Computed values

MACE-MPA-0 (machine-learned potential) run on alpha-quartz-type carbon dioxide, pressurized to 4 GPa finished: volume = 7 Å³ per atom; vs lab value: CO2 (Pa-3) at ambient pressure: volume 14.82 Å³/atom (150 K, diffraction)
r2SCAN run on CoAuCuIn intermetallic in F-43m, biaxial ε∥ = -3.6%, (110) plane finished: magnetic moment = 0.4 μB per atom
PBE run on lithium cobalt fluoride LiCoF4 in P21/c, -1% axial strain in the [100] direction (remark: not the ground state) finished: volume = 11 Å³ per atom; vs lab value: unstrained LiCoF4 (P21/c): volume 10.61 Å³/atom (diffraction)
AM05 run on body-centered cubic arsenic finished: calculated band gap = 0.0 eV; vs lab value: As (grey amorphous): band gap 1.2 eV (300 K)
GFN1-xTB (tight binding) run on Ga2 In2 N3 Sb1 in P3m1 (remark: without LO-TO splitting) finished: highest zone-center phonon = 464 cm⁻¹
r2SCAN run on C1 Ge2 Si1 in Cm, +3% axial strain in the [001] direction finished: longest distance from Si to its first shell of neighbours = 2.477 Å, mean transverse strain = -0.673 %
PBE run on SrCaZr2O6 in I-42m, +2% uniaxial strain along [001] finished: calculated smallest direct gap = 3.794 eV
revPBE run on iron platinum boride FePtB2 in I-4m2 finished: density of states within about 0.2 eV of the Fermi level = 0.580 states/eV per atom, spin polarisation near the Fermi level = -71.16 %, largest spin moment on one atom = 0.856 μB
PBE run on barium orthotitanate (Ba2TiO4) in I4/mmm (remark: without LO-TO splitting) finished: highest zone-center phonon = 491 cm⁻¹
PBE run on scandium cobalt boride Sc2Co5B4 in Pbam finished: lattice constant a = 7.999 Å, lattice constant b = 9.118 Å, lattice constant c = 2.992 Å
PBE+D3(BJ) run on ordered BiSbSe1.5Te1.5 in Pm, biaxial ε∥ = -1.5%, (001) plane finished: longest distance from Bi to its first shell of neighbours = 3.150 Å, strain normal to the (001) plane = 1.671 %
SCAN run on ordered Ge0.5SiSn0.5C in Cm, +1% axial strain in the [010] direction finished: density of states within about 0.2 eV of the Fermi level = 0.035 states/eV per atom
vdW-DF run on WNbAl10 intermetallic in P312, -1% axial strain in the [0001] direction (remark: doubtful) finished: density of states within about 0.4 eV of the Fermi level = 0.292 states/eV per atom
rev-vdW-DF2 run on h-BN in P63/mmc, +0.8% uniaxial strain along [11-20] finished: lowest optical phonon at the zone centre (negative if imaginary) = 36.59 cm⁻¹
PBEsol run on anti-CdI2-type tantalum hemicarbide, +2.4% biaxial strain parallel to (0001), zero out-of-plane strain finished: density of states at the Fermi level = 0.247 states/eV per atom, mean Fermi velocity = 4.015 10⁵ m/s, energy relative to the unstrained cell = 30.56 meV/atom, mean in-plane stress, positive in tension = 14.23 GPa
PBE0@PBE run on hafnium tin oxide HfSnO4 in Pnc2 finished: calculated band gap = 5.2 eV
PBE+D3(BJ) run on As1 B1 Ga1 N1 in P-6m2 finished: density = 4.462 g/cm³, mean distance to the nearest neighbour = 1.898 Å, lattice constant a = 3.288 Å, lattice constant c = 6.736 Å, mean distance from the Ga site to its 3 nearest neighbours = 1.898 Å
r2SCAN run on molybdenum chromium nitride Mo3CrN4 in P-3m1, -0.8% axial strain in the [1-100] direction finished: volume = 9 Å³ per atom
PBE run on anti-CdI2-type dititanium oxide, pressurized to 4 GPa finished: volume = 12 Å³ per atom
SCAN run on Ba3Al3SiGe2 in R32 finished: density of states within about 0.2 eV of the Fermi level = 0.499 states/eV per atom
r2SCAN run on ZnZr2NiIn intermetallic in Cmmm, pressurized to 5 GPa finished: density of states within about 0.2 eV of the Fermi level = 0.525 states/eV per atom
PBE+D3(BJ) run on ordered NbWS1.5Se2.5 in P3m1 finished: density of states within about 0.4 eV of the Fermi level = 0.368 states/eV per atom
PBEsol run on scandium gallium aluminum nitride Sc3Ga2AlN6 in Cm finished: density = 5.228 g/cm³, mean distance to the nearest neighbour = 2.111 Å, lattice constant a = 10.12 Å, lattice constant b = 3.059 Å, lattice constant c = 8.788 Å, β of the conventional cell = 115.9 °
PBE run on wurtzite aluminum antimonide finished: density = 4.083 g/cm³, mean distance to the nearest neighbour = 2.696 Å, lattice constant a = 4.394 Å, lattice constant c = 7.235 Å, mean distance from the Sb site to its 4 nearest neighbours = 2.698 Å; vs lab value: AlSb (zincblende, F-43m): density 4.25 g/cm³